Computed values

## Rb3LiBe4As4 (Cm, No. 8)
r2SCAN+rVV10 results
V/N: 25.1 Å^3/atom

## Fr2TaOF5 (P21/m, No. 11)
r2SCAN+rVV10 results
V/N: 19.6 Å^3/atom

## (SeCl3)(SO3Cl) (P-1, No. 2)
r2SCAN+D4 results
V/N: 21.5 Å^3/atom

## PtSbSe (P213, No. 198)
DFT (r2SCAN) results
V/N: 21.8 Å^3/atom

## K2Fe4O7 (P-31m, No. 162)
r2SCAN+rVV10 results
V/N: 12.1 Å^3/atom

## CsCoCl4 (P21/c, No. 14)
r2SCAN+U results
V/N: 28.6 Å^3/atom

## Ba3Hf2SnO9 (P63/mmc, No. 194)
DFT (r2SCAN) results
V/N: 14.9 Å^3/atom

## K6MnS4 (P63mc, No. 186)
r2SCAN+rVV10 results
V/N: 28.7 Å^3/atom
expt.: volume 29.33 Å³/atom (diffraction)

## Cs2CuVTe4 (Fddd)
DFT (PBE) results
V/N: 40.1 Å^3/atom

## AgBiOI2 (P4/nmm, No. 129)
r2SCAN+rVV10 results
V/N: 26.8 Å^3/atom

## TlAsO2 (C2/c, No. 15)
HSE06+D3 results
V/N: 18.5 Å^3/atom

## TlAgHgTe2 (Pnma, No. 62)
r2SCAN+rVV10 results
V/N: 29.7 Å^3/atom

## Pd3Zn2Al (P4/mmm, No. 123)
DFT (r2SCAN) results
V/N: 14.0 Å^3/atom

## Ti5MnFe4Pt2 (P4/mmm)
DFT (PBE) results
V/N: 13.7 Å^3/atom

## thallium antimonide (Pm-3m, No. 221)
r2SCAN+rVV10 results
V/N: 28.3 Å^3/atom
expt.: volume 28.76 Å³/atom (diffraction)

## CsTiBr4 (Cmcm, No. 63)
r2SCAN+rVV10 results
V/N: 34.2 Å^3/atom

## CsRbPtAs2 (Cmcm, No. 63)
r2SCAN+rVV10 results
V/N: 31.1 Å^3/atom

## LuRhS3 (Pnma, No. 62)
DFT (r2SCAN) results
V/N: 18.1 Å^3/atom

## rubidium copper trichloride (Pbcn, No. 60)
r2SCAN+rVV10 results
V/N: 24.6 Å^3/atom
expt.: volume 25.63 Å³/atom (diffraction)

## ScMnSb (P-62m, No. 189)
DFT (r2SCAN) results
V/N: 20.1 Å^3/atom

## Cs3NbO2(O2)2 (P1, No. 1)
DFT (r2SCAN) results
V/N: 22.0 Å^3/atom

## HgTaS3 (Cmcm, No. 63)
rev-vdW-DF2 results
V/N: 20.4 Å^3/atom

## Mn3Zn2 (P4/mmm, No. 123)
DFT (r2SCAN) results
V/N: 14.3 Å^3/atom

## D022 VNi3
DFT (r2SCAN) results
V/N: 10.9 Å^3/atom
expt.: volume 11.31 Å³/atom (diffraction)

## MnBeSi (Imm2, No. 44)
DFT (r2SCAN) results
V/N: 10.3 Å^3/atom

## MnClF2 (P4/mmm, No. 123)
r2SCAN+rVV10 results
V/N: 17.1 Å^3/atom

## SrBe2As2 (P-3m1, No. 164)
DFT (PBE) results
V/N: 19.2 Å^3/atom

## Cs2SrPbSn3 (P21/m, No. 11)
DFT (r2SCAN) results
V/N: 43.4 Å^3/atom

## Nb3Ni5Sb5 (I-4m2, No. 119)
DFT (PBE) results
V/N: 20.2 Å^3/atom

## LiMnNiSn (F-43m, No. 216)
DFT (r2SCAN) results
V/N: 14.2 Å^3/atom

## LiPt3B (P-62m)
DFT (r2SCAN) results
V/N: 13.8 Å^3/atom
expt.: volume 13.63 Å³/atom (diffraction)

## LaIr2Ge2 (C2/m), no spin
DFT (r2SCAN) results
V/N: 20.7 Å^3/atom